First-principles data

KHI2 [I4/mcm, #140] (+3% equibiaxial strain in (001)) was studied in PBEsol+D3(BJ), where its strain-induced change in total energy equals 5.237 meV per atom and its direction-averaged in-plane stress σip (positive for tension) equals 0.967 GPa.

ScHfCuZn [P4mm] was studied in PET-OMAD-S (machine-learned potential), where its enthalpy of formation equals -0.24 eV atom⁻¹.

SiC [Cmmm, #65] (+1.6% equibiaxial strain in (001)) was studied in rev-vdW-DF2, where its mean atomic volume equals 15.0 Å3/atom. Experiment gives unstrained SiC (24-layer polytype, R3m) a volume of 10.37 Å³/atom (diffraction).

Ti2Pt2AlSb [I-42d] was studied in DFT-LDA, where its enthalpy of formation equals -0.86 eV atom⁻¹.

HfZnGa2 [P4/mmm] was studied in DFT (PBEsol), where its electronic density of states near the Fermi level (within about 0.2 eV) equals 0.282 states/eV per atom, its average electron speed at the Fermi level equals 8.150 10⁵ m/s, its arithmetic mean of the Voigt and Reuss shear moduli equals 69.16 GPa, its Young's modulus E in the Hill approximation equals 173.1 GPa, its c11 equals 198.8 GPa and its c12 equals 71.66 GPa.

Within MACE-MPA-0 (machine-learned potential), Mn4Al3Si [P4/mmm] (+2.25% biaxial strain in the (001) plane) is found to have a mean atomic volume of 12.6 Å3/atom.

Within HSE06+D3(BJ), Ta2CSeTe [Cm, #8] is found to have a mean atomic volume of 17.0 Å3/atom.

Within DFT (PBEsol), IrPd3 [I4/mmm, #139] is found to have an enthalpy of formation of 0.13 eV atom⁻¹.